## LaYPd2O5 (Pm, monoclinic)
r2SCAN+D3(BJ)-ATM results
remark: doubtful
harmonic mean of the directional hole effective masses: 4.173 m₀

## MgGa2GeN4 (I-42m)
GGA-PBEsol results
average volume per atom: 11.6 Å3/atom

## GaAl2B2N5 (Cm, monoclinic)
r²SCAN results
lowest zone-center optical phonon frequency (negative if imaginary): 182.3 cm⁻¹

## ordered CsMg0.5Cd0.5As (P-4m2, tetragonal)
GGA-PBEsol results
average volume per atom: 30.2 Å3/atom

## Ga3AlN4 (P-43m), +2.4% biaxial strain in the (001) plane
GFN1-xTB (tight binding) results
strain energy per atom: 6.547 meV per atom
average in-plane stress (σ_xx + σ_yy)/2 (tensile > 0): 3.330 GPa

## LiCaZn4Ga2Al2 (C222, orthorhombic)
r²SCAN results
average volume per atom: 18.2 Å3/atom

## Ba4N2HI (R-3m, rhombohedral), ε_[0001] = +1.5%, uniaxial
HSE results
calculated E_gap: 2.05 eV

## ordered Mg0.8Zn0.2S0.6Se0.4 (R3m, rhombohedral), (0001) in-plane biaxial strain of +1%
GGA-PBEsol results
strain energy per atom: 1.467 meV per atom
average in-plane stress (σ_xx + σ_yy)/2 (tensile > 0): 1.004 GPa

## cubic perovskite RbCaH3
M06-SX results
average volume per atom: 19.0 Å3/atom
measured: volume = 18.80 Å³/atom (diffraction)

## MgLa2N2 (I4/mmm, tetragonal)
r2SCAN+D3(BJ) results
DOS near E_F (about ±0.2 eV): 0.343 states/eV per atom

## Sr6GeO8 (Fm-3m, cubic)
rigid-ion Morse (force field) results
isotropic shear modulus μ (Hill approximation): 45.54 GPa
modulus of elasticity (Hill average): 114.2 GPa
elastic stiffness c11: 152.8 GPa
elastic stiffness c12: 39.68 GPa
elastic stiffness c44: 39.40 GPa
highest Gamma-point phonon wavenumber of the calculated cell: 634.9 cm⁻¹

## CdB2GeO6 (R-3, rhombohedral)
r²SCAN results
D_calc: 5.185 g/cm³
average nearest-neighbour interatomic distance: 1.521 Å
cell length a: 4.696 Å
c lattice constant: 15.23 Å
Cd-site bond length averaged over the 6 nearest neighbours: 2.319 Å

## LaZn2GaGe (Imm2, orthorhombic)
GGA-PBEsol results
calculated E_gap: 0.00 eV

## BaAuAgSnGe (C2)
HSE results
formation energy: -0.46 eV atom⁻¹

## Ba2ZrNbO6 (Fm-3m, cubic)
r²SCAN results
remark: without LO-TO splitting
top zone-centre optical mode: 747 cm⁻¹

## CoPt5Cu6 (P-62m, hexagonal)
r²SCAN results
remark: doubtful
isotropic shear modulus μ (Hill approximation): 68.03 GPa
modulus of elasticity (Hill average): 183.8 GPa
highest Gamma-point phonon wavenumber of the calculated cell: 236.5 cm⁻¹
formation energy referenced to the P63/mmc phases of CoCu and PtCu: 12.72 meV per atom
Poisson's ratio (Hill): 0.351
v_L (polycrystal): 4.492 km s⁻¹

## CaIn2O4 (Fd-3m, cubic), (001) in-plane biaxial strain of -3.6%
WC results
calculated E_gap: 2.04 eV
measured: unstrained CaIn2O4 (orthorhombic, Pnma): band gap = 3.88 eV (powder, diffuse reflectance)

## ordered Mg0.5Zn0.5O (P4/nmm, tetragonal), ε = +3% along [100], all other strain components zero
revM11 results
calculated E_gap: 9.69 eV
measured: Mg0.5Zn0.5O (alloy): band gap = 4.5 eV (film, metastable solid solution)

## calcium titanate-type MgAl2O4, ε_[100] = +2.25%, uniaxial
OFR2 results
strain energy per atom: 5.815 meV per atom
σ_uniaxial (tensile > 0): 9.885 GPa

## ordered Cs0.5Li0.5CuBr2 (I222, orthorhombic)
PET-OMAD-S (machine-learned potential) results
average volume per atom: 30.7 Å3/atom

## MnFeIn2 (Fm-3m, cubic)
GGA-PBEsol results
remark: doubtful: the cell is unstable against strain in DFT
elastic stiffness c11: 84.39 GPa
elastic stiffness c12: 111.1 GPa
elastic stiffness c44: 63.99 GPa

## Ti2VGe6 (C222, orthorhombic)
r²SCAN results
electron-phonon resistivity at 300 K: 22.6 uOhm cm

## ordered Ga0.5Al1.5NP (P3m1, trigonal)
GGA-PBEsol results
average volume per atom: 15.3 Å3/atom

## LaAgPt2Tl2 (Cccm, orthorhombic)
PET-OMAD-S (machine-learned potential) results
remark: without LO-TO splitting
top zone-centre optical mode: 196 cm⁻¹

## CsSnCl2Br (Cm, monoclinic)
SOGGA results
harmonic mean of the directional hole effective masses: 0.243 m₀
isotropic shear modulus μ (Hill approximation): 4.98 GPa
modulus of elasticity (Hill average): 13.48 GPa
Poisson's ratio (Hill): 0.353
v_L (polycrystal): 2.409 km s⁻¹

## HfO2 (C2/m)
r²SCAN results
lowest zone-center optical phonon frequency (negative if imaginary): 77.19 cm⁻¹
directionally averaged lattice thermal conductivity κ_L at 300 K: 10.52 W/mK
average lattice thermal conductivity of the isotopically pure crystal at 300 K: 10.55 W/mK
measured: HfO2 (monoclinic, P21/c): thermal conductivity = 1.14 W/(m K)

## ordered Cd0.25Zn0.75Se0.5Te0.5 (Cm, monoclinic), (001) in-plane biaxial strain of +2.4%
GGA-PBEsol results
lowest zone-center optical phonon frequency (negative if imaginary): 39.10 cm⁻¹

## Ba2CaB2Se5S (P1, triclinic)
GGA-PBEsol results
average volume per atom: 25.9 Å3/atom

## WCuPtNi (I-4m2, tetragonal)
PET-OMat-S (machine-learned potential) results
isotropic shear modulus μ (Hill approximation): 45.43 GPa
modulus of elasticity (Hill average): 128.1 GPa
elastic stiffness c11: 253.1 GPa
elastic stiffness c12: 238.2 GPa
elastic stiffness c13: 206.3 GPa
elastic stiffness c33: 323.6 GPa

## CuAu-type NbIr, ε_[100] = -1.5%, uniaxial
HSE results
calculated E_gap: 0.00 eV
measured: unstrained NbIr (phase not stated): band gap = 0 eV (a metal, no gap)

## ordered Na0.5Li0.5SnBr3 (R3, rhombohedral)
GGA-PBEsol results
harmonic mean of the directional hole effective masses: 0.802 m₀
isotropic shear modulus μ (Hill approximation): 5.06 GPa
modulus of elasticity (Hill average): 13.87 GPa
elastic stiffness c11: 23.37 GPa
elastic stiffness c12: 16.41 GPa

## ordered ScTiSi0.25Ge0.75 (I4mm, tetragonal)
LDA results
remark: doubtful: it includes the strain energy of another functional's geometry
formation energy referenced to the P4/nmm phases of ScTiSi and ScTiGe: -0.206 meV per atom